How well do first-principles methods describe (NH4)2HAsO4 (P21/c)?

Formation energy
- calculated, r2SCAN+rVV10: -0.849 eV/atom
- experiment: -1181.6 kJ/mol, or -0.7654 eV/atom (formation enthalpy, single crystal, 298.15 K)
- experiment: -280.24 kcal/mol, or -0.75952 eV/atom (formation enthalpy, 298 K)

Density
- calculated, r2SCAN+rVV10: 2.09 g/cm³
- experiment: 1.989 g/cm³ (monoclinic, single crystal)
- experiment: 1.99 g/cm³ (298 K)

Volume
- calculated, r2SCAN+rVV10: 8.73 Å³/atom
- experiment: 9.01 Å³/atom (293 K, diffraction)